DFT results

formula & space group & case & method & volume [Å³/atom] & expt. \\
\hline
hexagonal HfNbN₂ & P6̄m2, No. 187 & - & PET-OMAD-S (machine-learned potential) & 10.9 & - \\
orthorhombic CdZn₂O₃ & Imm2, No. 44 & -1.5% biaxial strain in the (001) plane & r2SCAN & 13.0 & - \\
trigonal InGaNAs & P3m1, No. 156 & -1% biaxial strain in the (11-20) plane & r2SCAN & 18.7 & - \\
GeSi2N4 & P21/m & -1% biaxial strain in the (010) plane & GFN1-xTB (tight binding) & 11.7 & - \\
orthorhombic tantalum(V) oxide (Ta₂O₅) & Cmmm, No. 65 & started as Cmmm & MACE-MPA-0 (machine-learned potential) & 14.2 & Ta2O5 (Pmmm): volume = 12.73 Å³/atom (diffraction) \\
cubic palladium (Pd) & Fm3̄m, No. 225 & - & PBEsol & 14.6 & volume = 14.75 Å³/atom (diffraction) \\
tetragonal Ni₂CuAl₃ & P4mm, No. 99 & +2.4% uniaxial strain along [001] & PW91 & 12.9 & - \\
BiPd & P63/mmc & +2.4% uniaxial strain along [1-100] & PW91 & 23.7 & unstrained BiPd (P63/mmc): volume = 22.04 Å³/atom (diffraction) \\
orthorhombic Pb₂SnTiO₆ & Pmm2, No. 25 & - & SevenNet-0 (machine-learned potential) & 13.8 & - \\
Pb2SeS & P4/mmm & - & PBE & 28.6 & - \\
delta-tungsten mononitride & P6̄m2, No. 187 & - & LDA & 9.9 & volume = 10.23 Å³/atom (diffraction) \\
monoclinic ZrVSe₄ & Pc, No. 7 & +1.6% biaxial strain in the (001) plane & PBEsol & 21.6 & - \\
tetragonal Co₄AgCu₃ & I4/mmm, No. 139 & - & PBE & 12.2 & - \\
orthorhombic RuCoPtAg & Pmmm, No. 47 & at 3 GPa & MACE-MPA-0 (machine-learned potential) & 14.3 & - \\
orthorhombic HZO (HfZrO₄) & Pmmn, No. 59 & - & PET-OMAD-S (machine-learned potential) & 11.0 & - \\
rhombohedral Pb₃CdS₄ & R3̄m, No. 166 & - & PBE & 25.4 & - \\
cubic Cd₃MnO₄ & Pm3̄m, No. 221 & - & PBEsol & 12.5 & - \\
monoclinic indium monotelluride (InTe) & C2/m, No. 12 & at 1.5 GPa & vdW-DF-cx & 29.1 & InTe (Fm-3m) at ambient pressure: volume = 29.22 Å³/atom (diffraction) \\
CdMg2ZnTe4 & P-42m & - & CHGNet 0.3.0+D3(BJ) (machine-learned potential) & 32.1 & - \\
Cd3HgZnSe5 & P1 & Cm order with 33% unlike pairs & r2SCAN & 27.6 & - \\
Ir3NiGeSi3 & Pm & - & r2SCAN & 14.1 & - \\
rhombohedral NaSnS₂ & R3̄m, No. 166 & - & SevenNet-l3i5 (machine-learned potential) & 22.7 & - \\
tetragonal Ag₃In₄ & I4/mmm, No. 139 & -0.75% uniaxial strain along [001] & PBEsol & 21.3 & - \\
zinc-blende SnC & F-43m & - & optB88-vdW & 17.0 & - \\